Computed values

Task: estimate the HSE06 result for orthorhombic TaVO4 in Cmmm, orthorhombic.
Answer: atomic volume 11 Å3/atom

Task: estimate the r²SCAN+U result for tetragonal ScV2O4 in I41/amd, tetragonal.
Answer: atomic volume 11 Å3/atom

Q: What does r2SCAN give for BiCo2O6 in P-31m?
A: The atomic volume is 10 Å3/atom.

Q: What does r²SCAN+rVV10 give for monoclinic Ge2Se3 in P21/c, monoclinic?
A: The atomic volume is 26 Å3/atom.

Q: What does r2SCAN give for Ti3TaN2 in Cmcm?
A: The atomic volume is 13 Å3/atom.

Q: What does HSE06 give for ferrous pseudobrookite (iron dititanate)?
A: The atomic volume is 11 Å3/atom.
In experiments on it, the volume is 11.62 Å³/atom (diffraction).

Task: estimate the r2SCAN result for Sc3GaO6 in R-3.
Answer: atomic volume 11 Å3/atom

Task: estimate the r²SCAN+rVV10 result for tetragonal In2TeS4 in I4/m, tetragonal.
Answer: atomic volume 26 Å3/atom

Q: What does r2SCAN give for In2GeS in I-42d?
A: The atomic volume is 28 Å3/atom.

Task: estimate the HSE06 result for orthorhombic MgVO3 in Cmcm, orthorhombic.
Answer: atomic volume 14 Å3/atom
Experiment gives MgVO3 (Cmmm) a volume of 13.88 Å³/atom (diffraction).

Q: What does r2SCAN give for cubic PoO2 (polonium dioxide) in Fm-3m, cubic?
A: The atomic volume is 14 Å3/atom.
Experiment gives it a volume of 15.33 Å³/atom (diffraction).

Q: What does r2SCAN give for hexagonal Ni2Ga in P63/mmc, hexagonal?
A: The atomic volume is 11 Å3/atom.

Task: estimate the r²SCAN+rVV10 result for La3GaI3 in I4132.
Answer: atomic volume 37 Å3/atom
When La3GaI3 (I4132) is measured, the volume is 36.29 Å³/atom (293 K, diffraction).

Task: estimate the r²SCAN+U result for tetragonal Mg14ZnMnO16 in P4/mmm, tetragonal.
Answer: atomic volume 9 Å3/atom

Q: What does r2SCAN give for YCu4In in F-43m?
A: The atomic volume is 15 Å3/atom.

Q: What does r²SCAN+U+rVV10 give for monoclinic NH4Fe3(SO4)2(OH)6 in C2, monoclinic?
A: The atomic volume is 9 Å3/atom.

Task: estimate the r2SCAN result for cubic Zr3Zn in Pm-3m, cubic.
Answer: atomic volume 20 Å3/atom

Task: estimate the r2SCAN result for hexagonal Nb4AlC2 in P63/mmc, hexagonal.
Answer: atomic volume 14 Å3/atom

Task: estimate the r2SCAN result for Sc2IrIn8 in P4/mmm.
Answer: atomic volume 22 Å3/atom

Task: estimate the r2SCAN result for tetragonal Na6PbO5 in I4mm, tetragonal.
Answer: atomic volume 14 Å3/atom
In the lab, it shows a volume of 13.72 Å³/atom (diffraction).

Q: What does r2SCAN give for tetragonal Co8Ir in I4/mmm, tetragonal?
A: The atomic volume is 11 Å3/atom.

Q: What does r2SCAN give for cubic Rh7In in Fm-3m, cubic?
A: The atomic volume is 14 Å3/atom.

Q: What does r²SCAN+U give for Fe2O(BO3) warwickite in P21/c, monoclinic?
A: The atomic volume is 10 Å3/atom.
As measured, it has a volume of 9.83 Å³/atom (diffraction).

Q: What does r²SCAN+rVV10 give for monoclinic LiMnO4 (lithium permanganate) in P21/c, monoclinic (spin polarisation off)?
A: The atomic volume is 12 Å3/atom.
Experiment gives LiMnO4 (Cmcm) a volume of 12.27 Å³/atom (diffraction).